formula	space group	system	experiment	method	remark	result
ordered Zr₀.₂₅Ti₀.₇₅N	#166	-	-	PBE	-	formation energy per atom -1.71 eV atom⁻¹
delta′-LiAl₃(1 1 1)	#221	thickness t = 11.6 Å	-	PBE+D3	-	N(E) within ~0.2 eV of EF 0.416 states/eV per atom
SnSi₅C₆	#157	-	-	LDA	-	computed minimum direct band gap 2.349 eV
double perovskite Ba₂LuNbO₆	-	neutral Lu-on-Ba antisite defect (Lu_Ba), 30-atom simulation cell	-	LAK	doubtful: the moment doesn't fit the electron count, so bands are partly filled on this k-mesh	total spin moment ms of the cell 0.784 μ_B; maximum local spin moment 0.458 μ_B
AlBNP(112̄0)	#156	thickness t = 6.3 Å	-	r2SCAN	-	ionisation energy 5.43 eV
ScTi₂N₃	#71	-	-	PET-OMAD-S (machine-learned potential)	-	polycrystalline transverse sound velocity 5.786 km/s; ΘD (elastic) 888.2 K
ordered Ga₀.₂₅Al₀.₇₅N	#111	neutral Al monovacancy (V_Al) (site 1 of 2), biaxially strained by -3% in the (001) plane, cell of 32 atoms	-	PBEsol	-	total spin moment ms of the cell 3 μ_B; maximum local spin moment 0.420 μ_B
Li₂ZnSnSe₄	#82	Cd dopant on a Zn site (Cd_Zn), 1/4 substitution	undoped Li2ZnSnSe4 (Pc): band gap = 2.0 eV (powder, diffuse reflectance)	HSE06@PBE	-	computed largest energy gap near the Fermi level 2.279 eV; computed E_gap (HOMO-LUMO) 2.279 eV
Zr₂Au(1 0 0)	#139	thickness t = 5.0 Å	-	PBE	-	E_surf 1.70 J m⁻²
FeSi-type rhodium germanide	-	-	RhGe (Pnma): volume = 15.01 Å³/atom (diffraction)	PBEsol	-	volume 14.2 Å³/atom
MgPbO₂(1 0 0)	#129	thickness t = 8.0 Å	-	LAK	-	ionisation energy 5.04 eV
ordered HgTe₀.₂₅Se₀.₇₅	#215	-	-	Stillinger-Weber (force field)	-	bulk modulus 49 GPa